| Compound | Symmetry | Case | experimental value | Method | Compression modulus [GPa] |
|---|---|---|---|---|---|
| tetragonal SrHBr | P4/nmm | - | - | GGA-PBEsol | 38 |
| rock-salt PbSe | - | - | bulk modulus 54.1 GPa (298 K) | PET-OMAD-S (machine-learned potential) | 48 |
| α-GeTe | R3m | +1.6% biaxial strain in the (0001) plane | unstrained GeTe (R3m): bulk modulus 49.9 GPa | GGA-PBEsol | 41 |
| α-Ga2O3 | R-3c | at 6 GPa | Ga2O3 (R-3c) at ambient pressure: bulk modulus 220 GPa (powder, synchrotron X-ray diffraction in a diamond-anvil cell) | GGA-PBEsol | 245 |
| hexagonal GaAuY | P6₃/mmc | - | - | GGA-PBEsol | 98 |
| rhombohedral BaCO₃ | R3m | +1.5% strain applied along the [0001] axis | BaCO3 (witherite, Pnma): bulk modulus 50.4 GPa (single crystal, 298 K, high-pressure X-ray diffraction) | GGA-PBEsol | 48 |
| HfGeN2 | R3m | - | - | GGA-PBEsol | 165 |
| tetragonal WVGe₄ | P4/mmm | - | - | MACE-MPA-0 (machine-learned potential) | 135 |
| cubic ZnTe | F4̄3m | at 1 GPa | ZnTe (zincblende, F-43m) at ambient pressure: bulk modulus 51 GPa | GGA-PBEsol | 57 |
| beta-Li₃N | - | - | - | GGA-PBEsol | 69 |
| tetragonal B₂NP | P4̄m2 | biaxially strained by -1% in the (001) plane | - | GGA-PBEsol | 250 |
| monoclinic TaAs₂ | C2/m | - | - | GGA-PBEsol | 147 |
| RuNbCN | R3m | - | - | r²SCAN | 264 |
| HfZrCO | P4/mmm | - | - | GGA-PBEsol | 242 |
| cubic PdAg₃Mg₄Sb₄ | P4̄3m | - | - | GGA-PBEsol | 72 |
| MgHg | Pm-3m | - | - | PET-OMAD-S (machine-learned potential) | 52 |
| wurtzite GaN | P6₃mc | biaxially strained by -0.8% in the (112̄0) plane | unstrained GaN (P63mc): bulk modulus 210 GPa (isotropic average of measured elastic constants) | GGA-PBEsol | 199 |
| zinc-blende InP | - | +1.2% strain applied along the [111] axis | unstrained InP (zincblende, F-43m): bulk modulus 71.1 GPa (300 K, derived from measured elastic constants, ultrasonic wave velocity) | GGA-PBEsol | 65 |
| tetragonal BGaP₂ | P4̄m2 | - | - | GGA-PBEsol | 118 |
| anhydrite (CaSO₄) | Cmcm | - | bulk modulus 56.1 GPa (anhydrite, isotropic polycrystal average) | GGA-PBEsol | 66 |
| PbS | Fm-3m | on the lattice of PbSe | unstrained PbS (Fm-3m): bulk modulus 52.9 GPa | GGA-PBE | 33 |
| tetragonal Al₃Sb₂As | I4̄m2 | - | - | PET-MAD-S 1.6 (machine-learned potential) | 55 |
| trigonal Al₂CuTi | P3m1 | - | - | PET-MAD-S 1.6 (machine-learned potential) | 95 |
| Ni3OsAl4 | Im-3m | - | - | PET-OMAD-S (machine-learned potential) | 178 |